Volume: theory against experiment

### antiperovskite Ho3InN
| source | value | notes |
|---|---|---|
| r2SCAN+rVV10 | 21.41 Å³/atom | calculated |
| r2SCAN | 21.57 Å³/atom | calculated |
| expt. | 21.59 Å³/atom | diffraction |

### AgIrF7 (Pnma)
| source | value | notes |
|---|---|---|
| r2SCAN0 | 15.49 Å³/atom | calculated |
| r2SCAN | 16.11 Å³/atom | calculated |
| expt. | 15.35 Å³/atom | diffraction |

### Yb2Cu2O5 (Pna21)
| source | value | notes |
|---|---|---|
| r2SCAN | 12.59 Å³/atom | calculated |
| expt. | 12.65 Å³/atom | diffraction |

### C10H10O2S2 (P21)
| source | value | notes |
|---|---|---|
| r2SCAN+rVV10 | 9.88 Å³/atom | calculated |
| expt. | 10.77 Å³/atom | 293 K, diffraction |

### BaCo2Si2O7 (C2/c)
| source | value | notes |
|---|---|---|
| r2SCAN+U | 13.3 Å³/atom | calculated |
| expt. | 13.22 Å³/atom | diffraction |

### C5H8NO3PS (P21/c)
| source | value | notes |
|---|---|---|
| r2SCAN+D3(BJ) | 9.989 Å³/atom | calculated |
| HSE06+D3(BJ) | 10.08 Å³/atom | calculated |
| rVV10 | 10.16 Å³/atom | calculated |
| expt. | 10.40 Å³/atom | 200 K, diffraction |
| expt. | 10.47 Å³/atom | 180 K, diffraction |

### EuZrSe3 (Pnma)
| source | value | notes |
|---|---|---|
| r2SCAN | 25.34 Å³/atom | calculated |
| PBE+U | 26.06 Å³/atom | calculated |
| expt. | 24.99 Å³/atom | diffraction |

### NaNbCl6 (P21/c)
| source | value | notes |
|---|---|---|
| MACE-MPA-0+D3(BJ) (machine-learned potential) | 26.08 Å³/atom | calculated |
| PBE+D3(BJ) | 25.58 Å³/atom | calculated |
| r2SCAN+rVV10 | 25.06 Å³/atom | calculated |
| expt. | 26.04 Å³/atom | diffraction |